First-principles data

formula; symmetry; experiment; method; result
SbTeF; Amm2; -; r2SCAN+D4; E_form -1.05 eV atom⁻¹
Co6ZnGa; Fm-3m; -; r²SCAN; E_form 0.04 eV atom⁻¹
NaH3F4; P6322; -; r2SCAN+rVV10; E_form -2.06 eV atom⁻¹
K2O; P-62m; K2O (Fm-3m): volume 22.22 Å³/atom (diffraction); r²SCAN; average volume per atom 19.5 Å^3/atom
ScV2Os; Fm-3m; -; r²SCAN; average volume per atom 15.3 Å^3/atom
Sr2ScVO6; I4/m; -; r²SCAN; E_form -3.25 eV atom⁻¹
LiMn2VO6; R3; -; r2SCAN+U; net magnetization 0.80 Bohr magnetons per atom
ordered SnPSe0.5S2.5; Pc; -; HSE06 with spin-orbit coupling; "HSE06+SOC band gap 2.60 eV; HSE06 spin splitting at the valence band maximum 47 meV; HSE06 spin-splitting energy ΔE at the CBM 32 meV; valley splitting energy at the top of the valence band with the HSE06 hybrid functional 0.000 meV; difference between the minimum direct gap and the fundamental gap (HSE06+SOC) 0.11 eV"
ThCI; C2/m; -; r2SCAN+rVV10; "D_calc 7.69 g/cm^3; E_hull (compound itself excluded from the hull) -102 meV/atom; atomization energy per atom 6.20 eV atom⁻¹; N(E_F) 0.27 per eV per atom"
Li2BeO2; I-42d; -; r²SCAN; r2SCAN-calculated ε_inf 2.89
NaLiF2; P-3m1; -; HSE06; computed smallest direct band-gap energy E_g,dir 9.47 eV
AlPS4; P-42c; -; DD-RSH-CAM; computed E_gap 4.74 eV